Simulation summary

HSE06+D3(BJ) run on In2Te3, nanosheet, cell parameters taken from Sb2Te3 finished: computed smallest direct gap = 1.535 eV
WC run on defect chalcopyrite ZnGa2S4, +1% strain applied along the [100] axis finished: computed smallest direct gap = 2.236 eV
GW (G0W0 from LDA) run on KMgAs [#129], ε_biax = +3% in the (100) plane finished: computed smallest direct gap = 1.325 eV
HSEsol run on Ge2SbBiTe5 [P3m1] (remark: doubtful: the gap is so narrow that the bands may be crossed or inverted) finished: computed smallest direct gap = 0.107 eV
PBEsol+SOC run on Ga3PAsSb [#44] (remark: doubtful: the gap is so narrow that the bands may be crossed or inverted) finished: computed smallest direct gap = 0.129 eV
GW (G0W0 from LDA) run on cubic HfO2, under 8 GPa finished: computed smallest direct gap = 5.637 eV; vs expt.: HfO2 (phase not stated) at ambient pressure: smallest direct gap = 5.9 eV
HSE06@PBE run on BaSrSnZrO6 [#47] finished: computed smallest direct gap = 5.561 eV
HSE06+D3(BJ) run on B-Nb2O5, -1.6% strain applied along the [010] axis finished: computed smallest direct gap = 4.193 eV; vs expt.: unstrained Nb2O5 (orthorhombic T-phase, Pbam): band gap = 3.42 eV (powder, UV-vis spectroscopy)